Calculated properties

Ta2Nb3P5 [R-3m] | DFT-r2SCAN | average volume per atom: 16 Å^3/atom
CoTiZn2 [P4/mmm] | DFT-PBEsol | average volume per atom: 13 Å^3/atom
CN2NbW2 [P-6m2], under uniaxial strain of +1.2% in the [0001] direction | DFT (LDA) | average volume per atom: 10 Å^3/atom
BN [Fmm2], under uniaxial strain of +1.2% in the [100] direction | GFN1-xTB (tight binding) | average volume per atom: 9 Å^3/atom [experiment: unstrained BN (F-43m): volume 5.91 Å³/atom (diffraction)]
hcp Cd [P63/mmc], +2% biaxial strain in the (0001) plane | DFT (LDA) | average volume per atom: 20 Å^3/atom [experiment: unstrained Cd (P63/mmc): volume 21.59 Å³/atom (diffraction)]
B2 CoFe | CHGNet 0.3.0 (machine-learned potential) | average volume per atom: 11 Å^3/atom [experiment: volume 11.66 Å³/atom (diffraction)]
Ag6InSi [P4/mmm] | DFT-r2SCAN | average volume per atom: 18 Å^3/atom
ordered Mg0.5Zn0.5O [Cm] | DFT-PBE (remark: doubtful: the cell isn't fully relaxed) | average volume per atom: 13 Å^3/atom